With HSE06+BSE, we obtain for trigonal CsKTeF6 (P312) (+2.4% shear strain between [0001] and [11-20]) a ground-state direct-exciton binding energy of 2.194 eV, a first bright exciton energy EX of 3.227 eV, a photon energy at which the absorption coefficient reaches 10 μm⁻¹ of 3.163 eV, a 589 nm reflectivity of 5.423 % and an optical constant n at 589 nm of 1.607.
Calculations on tetragonal Rb2InBr4Cl (I4mm) with HSE06 yield a calculated band gap of 3.91 eV.
Calculations on BaNbAs2 (P63/mmc) with vdW-DF2 yield a ΔEf of -0.67 eV per atom.
Calculations on orthorhombic V2Mn3Al (Cmmm) with PBEsol (remark: doubtful) yield a DOS within ~0.2 eV of EF of 0.610 states/eV per atom, an electron spin polarization in an energy window around EF of -73.13 % and a largest on-site spin moment of 1.013 μ_B.
With PBEsol+DMFT, we obtain for tetragonal ScMn2Al5 (I4/mmm) a largest screened d-shell local moment in the paramagnetic phase of 2.262 μ_B and a largest instantaneous d-shell magnetic moment of 2.766 μ_B.
With PBEsol, we obtain for D019 Ti3In (P63/mmc) (-1% biaxial strain in the (0001) plane) a DOS within ~0.2 eV of EF of 0.996 states/eV per atom, a strain energy per atom of 3.688 meV per atom and an average in-plane stress (σxx + σyy)/2 (tensile > 0) of -2.496 GPa.
With EAM (force field), we obtain for orthorhombic Co4Pd3Ni (Immm) a GH of 56.67 GPa, a Young's modulus (Voigt–Reuss–Hill average) of 153.5 GPa, an isotropic Poisson ratio (VRH) of 0.354, a longitudinal wave velocity of the polycrystalline aggregate of 5.004 km/s, a polycrystalline shear wave velocity of 2.378 km/s and a Debye temperature derived from elastic moduli of 341.3 K.
Calculations on monoclinic AsSe (C2/c) (at 4.5 GPa) with HSE06+D3(BJ) (remark: doubtful: it includes the strain energy of another functional's geometry) yield a relative enthalpy ΔH vs. the Cmc21 polymorph of -139.2 meV per atom.
With HSE06, we obtain for monoclinic LiFeI4 (P2/m) (spins alternating (001) planes) (remark: doubtful: a label or description may not fit the structure that was computed) a net magnetization of 0.00 μ_B/atom.
Calculations on NiB4 (R-3m) (+1.6% biaxial strain in the (0001) plane, other dimensions held) with r2SCAN yield a DOS within ~0.2 eV of EF of 0.166 states/eV per atom, a strain energy per atom of 6.063 meV per atom and an average in-plane stress (σxx + σyy)/2 (tensile > 0) of 7.995 GPa.
Calculations on orthorhombic Pd2B (Pnnm) with AM05 yield a DOS within ~0.2 eV of EF of 0.278 states/eV per atom.
With PBEsol, we obtain for rhombohedral HgBeS2 (R3m) (remark: doubtful) a static k value of 14.2.
Calculations on trigonal ordered Ga0.5Al0.5As (P3m1) with GW (G0W0@r2SCAN) yield a calculated band gap of 1.82 eV.
Calculations on tetragonal WCu4 (I4/m) with r2SCAN yield a DOS within ~0.2 eV of EF of 0.648 states/eV per atom.
Calculations on TaFe4Cd (F-43m) with PBEsol yield a bulk modulus B of 205 GPa.
Calculations on T′-La2CuO4 (I4/mmm) with RPA@r2SCAN (remark: doubtful: it includes the strain energy of another functional's geometry) yield a ΔEf of -2.80 eV per atom.
Experimentally, FeF2 (rutile, P42/mnm) has a density of 4.28 g/cm³. With PBEsol, we obtain for tetragonal FeF2 (I4/mmm) a lattice parameter a of 3.538 Å, a c lattice constant of 5.060 Å, a crystal density of 4.920 g cm⁻³ and a mean nearest-neighbour (NN) spacing of 2.175 Å.
Calculations on Ag3P11 (Cm) (at 1.5 GPa) with PBEsol yield a CBM effective mass of 0.45 m₀.
Calculations on monoclinic Au3AgSn3 (Cm) (-0.5% biaxial strain in the (100) plane) with PBEsol yield a DOS within ~0.2 eV of EF of 0.362 states/eV per atom, a strain energy per atom of 0.323 meV per atom and an average in-plane stress (σxx + σyy)/2 (tensile > 0) of -0.434 GPa.
Experimentally, unstrained RbPrSe2 (R-3m) has a volume of 32.34 Å³/atom (153 K, diffraction). With MACE-MPA-0 (machine-learned potential), we obtain for rhombohedral RbPrSe2 (R-3m) (+1.6% biaxial strain in the (10-10) plane) a volume per atom of 34.7 Å³/atom.
With HSE06, we obtain for monoclinic Hf2SnSe6 (C2/m) (on the lattice of Ti2SnSe6) a calculated band gap of 0.76 eV.
With PBEsol, we obtain for orthorhombic ordered Cd0.6Hg0.4Se (Imm2) a bulk modulus B of 52 GPa.
With r2SCAN, we obtain for trigonal Cd4HgZnSe6 (P3m1) an elastic tensor component C33 of 91.35 GPa, an elastic tensor component C44 of 13.33 GPa, an isotropic Poisson ratio (VRH) of 0.365, a longitudinal wave velocity of the polycrystalline aggregate of 3.532 km/s, a polycrystalline shear wave velocity of 1.627 km/s and a Debye temperature derived from elastic moduli of 179.9 K.
Calculations on tetragonal Co2ZrSi2 (I4/mmm) (-1% uniaxial strain along [100]) with r2SCAN yield a volume per atom of 13.2 Å³/atom.